Calculated properties

crystal, space group, functional, volume [Å³/atom], experiment
tetragonal CsPd2AlGe, "P4/nmm, No. 129", r2SCAN+rVV10, 22.6, -
Cs2Ta2Te3S3, P2221, r2SCAN+rVV10, 31.6, -
tetragonal Hf2ZnSnSb2, "P-4m2, No. 115", r²SCAN, 22.2, -
Fe2NiAl3, Pmmm, r²SCAN, 12.4, -
orthorhombic LiFePO4 (LFP), "Pnma, No. 62", r2SCAN+U, 10.4, "volume 10.40 Å³/atom (293 K, diffraction)"
rhombohedral ordered Mg0.6Zn0.4O, "R-3m, No. 166", r²SCAN, 9.4, -
orthorhombic Ni3Pd13, "Amm2, No. 38", r²SCAN, 14.3, -
cubic IrCu3, "I4_132, No. 214", r²SCAN, 12.3, -
Mn3N, Cmmm, r²SCAN, 12.2, -
monoclinic ordered In0.5Al0.5F2, "C2/c, No. 15", r²SCAN, 13.4, -
orthorhombic Mg2ZnTe3O12, "Pbcn, No. 60", HSE, 11.4, -
cubic Ni20Sn2GeB6, "Fm-3m, No. 225", r²SCAN, 10.0, -